Calculated properties

| Compound | Space group | System | Method | Remark | Result | experiment |
|---|---|---|---|---|---|---|
| CdHfSi$_2$O$_7$ | #5 | - | r²SCAN | - | effective mass of electrons 0.49 m_0 | - |
| Fe$_2$Co$_3$Ni$_3$ | #99 | - | PBEsol | - | cell volume per atom 11 Å3/atom | - |
| NaNbS$_2$ | #194 | using the NaNbSe$_2$ cell parameters | PET-OMat-S (machine-learned potential) | - | B$_0$ 41 GPa | - |
| CoFe | #74 | - | PBEsol | doubtful: it includes the strain energy of another functional's geometry | ΔE relative to the R$\bar{3}$m configuration -6.234 meV per atom | - |
| rhombohedral Cr$_2$Se$_3$ | - | - | PBE | doubtful | D(E) averaged from about 0.2 eV below to about 0.2 eV above E$_F$ 0.154 states/eV per atom; spin polarisation near the Fermi level 98.96 % | - |
| CdSnSiGeO7 | P1 | +1.2% uniaxial strain along [010] | PBEsol | doubtful | directional harmonic mean hole mass ⟨1/m$_h$*⟩⁻¹ 2.322 m_0 | - |
| NbW$_3$Se$_8$ | - | nanosheet, using the NbW$_3$S$_8$ cell parameters | PBEsol | - | electron work function 5.3 eV | - |
| Zn$_4$S$_3$Te | #156 | - | PET-MAD-S 1.6 (machine-learned potential) | - | heat of formation -0.9 eV/atom | - |
| CoAg | #129 | - | PBE | - | net magnetization 0.9 Bohr magnetons per atom | - |
| KAu$_3$S$_2$ | #12 | ε_[001] = +2.25%, uniaxial | PBE | - | effective mass of electrons 0.37 m_0 | - |
| TaRuIrCo | #47 | +1.6% [100] uniaxial strain, lateral dimensions fixed | PET-OMat-S (machine-learned potential) | - | total energy per atom referenced to zero strain 4.101 meV per atom; σ$_{uniaxial}$ (tensile > 0) 5.763 GPa | - |
| orthorhombic BaTiO$_3$ | - | - | PBE0 | doubtful: the step to a band edge, which was taken from another method's bands, may not hold here | calculated bandgap 4.3 eV | BaTiO3 (P4mm): band gap = 3.3 eV (n-type) |
| CrReO$_6$ | #123 | external pressure of 2.5 GPa | r²SCAN | - | cell volume per atom 12 Å3/atom | - |
| B$_4$N$_3$P | #187 | - | r2SCAN+D3(BJ) | doubtful | heat of formation -0.4 eV/atom | - |
| Ta$_2$TiVC$_4$ | #47 | under biaxial strain of +0.8% in the (010) plane | PBEsol | - | a-axis length 3.100 Å; lattice constant b 4.332 Å; lattice parameter c 6.203 Å; mass per unit volume 10.14 g/cm³; mean NN distance 2.166 Å; min. C–1NN distance 2.166 Å | - |
| Ni2AuInBi | P3m1 | - | PBEsol | - | heat of formation -0.1 eV/atom | - |
| Ga$_2$GeSiO$_7$ | #8 | - | SevenNet-0 (machine-learned potential) | - | VRH shear modulus G 53.37 GPa; VRH Young's modulus 140.5 GPa; Poisson's ratio ν$_H$ in the Hill approximation 0.316; polycrystalline longitudinal sound velocity 6.552 km s⁻¹; polycrystalline shear wave velocity 3.400 km s⁻¹; Debye temperature from elastic wave velocities 501.7 K | - |
| InGaAsBi | #25 | - | WC | doubtful | D(E) averaged from about 0.2 eV below to about 0.2 eV above E$_F$ 0.073 states/eV per atom | - |
| TaNbN$_2$ | #44 | ε_[001] = +2%, uniaxial | AM05 | - | cell volume per atom 11 Å3/atom | - |
| Cd$_3$Zn$_2$S$_5$ | #160 | - | PBE | - | a-axis length 4.045 Å; lattice parameter c 50.09 Å; mass per unit volume 4.410 g/cm³; mean NN distance 2.451 Å; min. Zn–1NN distance 2.347 Å; largest Zn–ligand distance in the first coordination shell 2.439 Å | - |
| Na2CoRuO4 | C2/m | - | PBE | - | D(E) averaged from about 0.2 eV below to about 0.2 eV above E$_F$ 0.574 states/eV per atom; spin polarisation near the Fermi level -73.05 %; highest spin magnetic moment among all atomic sites 2.576 μB | - |
| HfZrTiO$_6$ | #156 | - | MACE-MPA-0 (machine-learned potential) | - | lowest zone-centre optic mode frequency (negative when imaginary) -90.14 cm⁻¹ | - |
| Cd$_2$ZnS$_3$ | #119 | under biaxial strain of -1.5% in the (001) plane | PET-OMat-S (machine-learned potential) | - | cell volume per atom 24 Å3/atom | - |
| Pb2SnHgTe4 | P4mm | - | BLYP | doubtful | D(E) averaged from about 0.4 eV below to about 0.4 eV above E$_F$ 0.249 states/eV per atom | - |
| CrO$_2$ | #62 | (010)-layered antiferromagnetic order | PBEsol | - | mass per unit volume 4.592 g/cm³; mean NN distance 1.845 Å | CrO2 (P42/mnm): density = 4.8 g/cm³ (powder) |
| ScInN2 | R-3m | -2.25% uniaxial strain along [0001] | HSE03 | - | calculated direct band gap 3.613 eV | - |
| rutile-type SiO$_2$ | - | - | PBE+D2 | doubtful: it includes the strain energy of another functional's geometry | ΔE relative to P1 49.66 meV per atom | - |
| tetragonal ZrO$_2$ | - | external pressure of 6 GPa | PBEsol | without LO-TO splitting | highest optical phonon frequency at Γ 670 cm⁻¹ | ZrO2 (tetragonal, P42/nmc) at ambient pressure: highest zone-centre phonon = 648 cm⁻¹ (powder, Raman spectroscopy) |
| ScAlO$_3$ | #167 | - | r²SCAN | - | lowest zone-centre optic mode frequency (negative when imaginary) -202.8 cm⁻¹ | - |
| Ba2SrTi3O9 | P3m1 | - | SevenNet-l3i5 (machine-learned potential) | - | heat of formation -3.1 eV/atom | - |
| alpha-CsSnI3 | Pm-3m | +0.8% uniaxial strain along [001] | PBEsol | - | total energy per atom referenced to zero strain 0.363 meV per atom; σ$_{uniaxial}$ (tensile > 0) 0.338 GPa | - |
| WS$_2$ | - | nanosheet | PBEsol | - | E$_{vac}$ − E$_{CBM}$ 3.8 eV | - |